Within DFT-PBE, ferroelectric LiNbO3 (space group No. 161) ((0001) in-plane biaxial strain of +0.75%) is found to have a volume of 11.0 Å³/atom. In experiments on unstrained LiNbO3 (R3c), the volume is 10.61 Å³/atom (293 K, diffraction).

SrMnSO2 (space group P4/mmm) was studied in DFT (LDA) (remark: not the ground state), where its formation energy equals -1.84 eV/atom.

AgGaO2 (space group No. 122) was studied in DFT-PBEsol, where its volume equals 13.4 Å³/atom. In experiments on AgGaO2 (Pna21), the volume is 13.59 Å³/atom (293 K, diffraction).

Within PBE+U, Mg3GeO4 (space group No. 12) is found to have a computed smallest direct gap of 1.788 eV.

Within DFT-PBE, Li2TaNbS6 (space group No. 146) is found to have a volume of 19.5 Å³/atom.

Pb2FeNbO6 (space group Fm-3m) (at 5 GPa) was studied in PW91, where its computed band gap equals 0.00 eV. In experiments on PbFe0.5Nb0.5O3 (perovskite, Cm) at ambient pressure, the band gap is 2.55 eV (powder, UV-Vis spectroscopy).

Within PET-MAD-S 1.6 (machine-learned potential), HfZr5N6 (space group No. 8) is found to have a lowest optical phonon at the zone centre (negative if imaginary) of 140.4 cm⁻¹.

TiMoTe4 (space group No. 11) ((001) in-plane biaxial strain of -1.5%) was studied in PBE+D3(BJ), where its longest distance from Te to its first shell of neighbours equals 2.798 Å and its strain normal to the (001) plane equals 1.668 %.

Within MACE-MPA-0 (machine-learned potential), Sn2TeS (space group No. 123) is found to have a lowest optical phonon at the zone centre (negative if imaginary) of -121.7 cm⁻¹.

Ge3SiO8 (space group P2/m) was studied in DFT (r2SCAN), where its density equals 5.782 g/cm³, its mean distance to the nearest neighbour equals 1.835 Å, its lattice constant a equals 4.354 Å, its lattice constant b equals 2.827 Å, its lattice constant c equals 8.726 Å and its β of the conventional cell equals 90.36 °.

A freestanding sheet of Zr2VWSe8 was studied in DFT-PBE (remark: not the ground state), where its computed band gap equals 0.00 eV.

CsCl-type AlCo was studied in MACE-MPA-0 (machine-learned potential), where its shear modulus (Hill average) equals 116.0 GPa, its Young's modulus (Hill average) equals 289.1 GPa, its elastic constant C11 equals 307.1 GPa, its elastic constant C12 equals 130.8 GPa, its elastic constant C44 equals 139.5 GPa and its Poisson's ratio (Hill average) equals 0.246. Experimentally, AlCo (Pm-3m) has a Young's modulus of 294 GPa (B2).

Within DFT (r2SCAN), Si5GeN8 (space group Cc) is found to have an electron effective mass of 0.50 m_e.

Within DFT-PBEsol, K2TeO3 (space group P-3) (-3% biaxial strain in the (0001) plane) is found to have an energy relative to the unstrained cell of 9.149 meV/atom and a mean in-plane stress, positive in tension of -2.369 GPa.

Al4PAs2Sb (space group Amm2) (on the lattice of Ga4PAs2Sb) was studied in DFT-PBEsol, where its hole mass (harmonic mean over directions) equals 0.233 m_e.

Nb3Ta3PtAl (space group No. 146) ((0001) in-plane biaxial strain of +1.5%) was studied in LAK, where its density of states within about 0.2 eV of the Fermi level equals 1.086 states/eV per atom.

Within SevenNet-l3i5 (machine-learned potential), ScBiAl2O6 (space group No. 146) ((0001) in-plane biaxial strain of +1%) is found to have a volume of 10.8 Å³/atom.

Within DFT-PBE, a sheet of PdTaNbS6 (+2% biaxial strain in its plane) is found to have a work function of 5.56 eV.

Within DFT-PBEsol, YSi2NbO8 (space group No. 119) is found to have a computed smallest direct gap of 2.857 eV.

Within DFT (LDA), NbWTe4 (space group P-6m2) (remark: doubtful: it includes the strain energy of another functional's geometry) is found to have a formation energy of -0.26 eV/atom.

CoRuNi2 (space group C2/m) was studied in PET-OMat-S (machine-learned potential), where its volume equals 11.6 Å³/atom.

Within DFT-PBE, AlB2-type TiB2 (space group No. 191) ([0001]–[1-100] shear strain: +1.12%) is found to have a mean distance to the nearest neighbour of 1.956 Å, a shortest distance from Ti to its first shell of neighbours of 2.367 Å and a longest distance from Ti to its first shell of neighbours of 2.393 Å.

ZrTi3O8 (space group No. 21) ([001] axis strained uniaxially by +2%) was studied in rigid-ion Morse (force field), where its volume equals 12.2 Å³/atom.

LiIn (space group No. 221) was studied in MACE-MPA-0 (machine-learned potential) (remark: without LO-TO splitting), where its highest zone-center phonon equals 281 cm-1.

TlScS2 (space group No. 194) was studied in AM05, where its computed band gap equals 0.80 eV. Experimentally, it has a band gap of 1.51 eV (optical).

Within DFT-PBEsol, Th2CeO6 (space group No. 71) ([001] axis strained uniaxially by +0.8%) (remark: doubtful) is found to have a hole mass (harmonic mean over directions) of 1.231 m_e.

wurtzite BSb was studied in PET-OMat-S (machine-learned potential), where its formation energy equals 0.39 eV/atom.

K2Hg3Ge2S8 (space group C2) (+1.5% uniaxial strain along [100]) was studied in DFT-PBEsol, where its volume equals 25.9 Å³/atom. In experiments on unstrained K2Hg3Ge2S8 (C2), the volume is 25.76 Å³/atom (293 K, diffraction).

Within DFT-PBEsol, MnFeNi6 (space group P4/mmm) is found to have a formation energy of -0.09 eV/atom.

Within DFT-PBEsol, LiMnAs (space group No. 129) is found to have a density of states within about 0.2 eV of the Fermi level of 0.409 states/eV per atom, a spin polarisation near the Fermi level of 10.90 % and a largest spin moment on one atom of 1.678 μB. Measurements on LiMnAs (tetragonal, antiferromagnetic, P4/nmm) find an ordered moment of 3.72 μB (for Mn, 1.6 K, neutron powder diffraction).

Within HSEsol, TaNbV2O10 (space group No. 75) is found to have a computed smallest direct gap of 3.083 eV.

Within DFT-PBE, HfZrTiN3 (space group No. 156) ((0001) in-plane biaxial strain of +1.5%) is found to have a density of states within about 0.2 eV of the Fermi level of 0.367 states/eV per atom, an energy relative to the unstrained cell of 6.736 meV/atom and a mean in-plane stress, positive in tension of 6.468 GPa.